| Formula | Symmetry | Case | Functional | E_vac − E_F [eV] | measured |
|---|---|---|---|---|---|
| NbMoSe4 | Cm, No. 8 | atomically thin sheet, 2 layers thick | r2SCAN+rVV10 | 5.73 | - |
| Ti3Co2NiSi3 (110) | Amm2, No. 38 | 7.0 Å slab | r2SCAN meta-GGA | 4.18 | - |
| PtNiSi2 (100) | Pmn21, No. 31 | 10.5 Å slab | DFT (PBE) | 4.84 | - |
| 1T-tantalum disulfide | P-3m1, No. 164 | atomically thin sheet, 2 layers thick | DFT-LDA | 5.38 | TaS2 (P-3m1): work function 5.2 eV |
| L10 NiCu (110) | - | 14.0 Å slab | r2SCAN meta-GGA | 4.87 | - |
| TiNbSi4 (010) | P21/m, No. 11 | 5.4 Å slab | DFT (PBEsol) | 4.57 | - |
| tetragonal tungsten disilicide (110) | I4/mmm, No. 139 | 20.4 Å slab | DFT (PBE) | 4.41 | WSi2 (I4/mmm): work function 4.7 eV (approximate mid-value of reported values) |
| TiMoN (110) | I41md, No. 109 | 5.9 Å slab | r2SCAN+D3(BJ) | 3.47 | - |